α-Bi5O7I: calculated and measured properties

Volume. Calculations give 19.14 Å³/atom with r2SCAN+rVV10, 20.04 Å³/atom with r2SCAN and 19.46 Å³/atom with r2SCAN+D4. Experiment gives 19.24 Å³/atom (diffraction).

Band gap. Calculations give 3.60 eV with DD-r2SCANH with spin-orbit coupling, 3.70 eV with HSE06, 3.22 eV with r2SCAN, 3.20 eV with r2SCAN+D4 and 3.15 eV with r2SCAN+rVV10. Experiment gives 2.59 eV (orthorhombic, powder, UV-Vis diffuse reflectance).